DFT results

[LDA] Ti2NCl (P-6m2), (11-20) surface, 9.0 Å film: theoretical band-gap energy = 0.00 eV
[PBE] InLiO (110) (P4/mmm, #123), film 4.1 angstroms in thickness (remark: doubtful: it includes the strain energy of another functional's geometry): E_surf = 0.35 J/m2
[PET-MAD-S 1.6 (machine-learned potential)] rutile ruthenium dioxide, neutral oxygen interstitial (O_i), 24-atom supercell, Ru-rich conditions: defect formation energy = 5.07 eV
[PBE] HfZrC2 (R-3m), (11-20) surface, 6.6 Å film: work function φ = 3.21 eV
[PBEsol] orthorhombic lead chloride (010), film 6.7 angstroms in thickness: E_surf = 0.18 J/m2
[PET-OMat-S (machine-learned potential)] Be2YN2Br (11-20) (P-6m2, #187), film 7.8 angstroms in thickness (remark: doubtful: the cells may differ in a second way, such as a distortion that only some of them made, so their differences needn't come from the stated change): E_surf = -0.01 J/m2
[r²SCAN] magnesium silicon nitride (MgSiN2) (P3m1, #156), (11-20) face, film 9.3 angstroms in thickness: ionization energy = 4.82 eV
[r²SCAN] cubic K2PtBr6 (Fm-3m): unit cell dimension a = 10.37 Å, calculated density = 4.485 g/cc, average nearest-neighbour interatomic distance = 2.747 Å, min. internuclear distance = 2.483 Å [expt.: a = 10.293 Å (experimental value quoted from Wruk et al.), density 4.66 g/cm³ (297 K)]